| Compound | Symmetry | Case | Theory | Remark | Result | lab value |
|---|---|---|---|---|---|---|
| GeSi₂N₄ | Imma, no. 74 | Bi_Ge, 1 in 4 | PET-MAD-S 1.6 (machine-learned potential) | - | energy of substitution 5.87 eV | - |
| β1-NiZn | - | (110)-oriented surface, 5.7 Å film | DFT-LDA | - | density of states within about 0.2 eV of the Fermi energy 0.422 states/eV per atom | - |
| Li2SrHfGe2 | P-62m | As substituting for Ge (next to 6 Li), 1 in 12 | RPBE | doubtful: it includes the strain energy of another functional's geometry | energy of substitution -0.91 eV | - |
| CeZrO₂S₂ | R3m, no. 160 | - | PBE+D3(BJ) | without LO-TO splitting | maximum zone-center phonon frequency (no LO-TO splitting) 495 cm⁻¹ | - |
| Ca₂SnO₄ | Pbam, no. 55 | - | r2SCAN+rVV10 | - | B0 136 GPa | bulk modulus 125 GPa (orthorhombic Pb2PtO4-type, 300 K, high-pressure synchrotron powder XRD) |
| Mg₃P₂ | P3̄m1, no. 164 | (112̄0)-oriented surface, 6.2 Å film | DFT (PBE) | - | EA 3.94 eV | - |
| Hf₂TiS₆ | C2/m, no. 12 | ultrathin sheet, 2 layers | DFT-LDA | - | ionization potential 6.27 eV | - |
| half-Heusler LiZnP | - | - | WC | - | atomic volume 15.5 A^3/atom | volume 16.08 Å³/atom (diffraction) |